Simulation summary

formula, symmetry, case, experiment, functional, atomic volume [Å³ per atom]
Pt₂Se₃, R-3m, -3% biaxial strain in the (0001) plane, -, rev-vdW-DF2, 19.9
β-tetrathiafulvalene (C₆H₄S₄), -, at 0.5 GPa, "C6H4S4 (P-1) at ambient pressure: volume = 14.46 Å³/atom (100 K, diffraction)", CHGNet 0.3.0+D3(BJ) (machine-learned potential), 13.4
In₅AlAs₄Sb₂, P3m1, -, -, PBEsol, 29.3
HfIrNi, Cmcm, -, -, HSE06, 15.6
uzonite (tetraarsenic pentasulfide), -, -, volume = 25.17 Å³/atom (diffraction), r2SCAN+D3(BJ), 25.2
SnAu, Pm-3m, -, SnAu (P63/mmc): volume = 22.35 Å³/atom (diffraction), r²SCAN, 21.7
Pt₂ZnGe₂, P-3m1, at 8 GPa, -, r²SCAN, 16.0
Mn3N, P6322, -0.8% biaxial strain in the (10-10) plane, -, r²SCAN, 11.4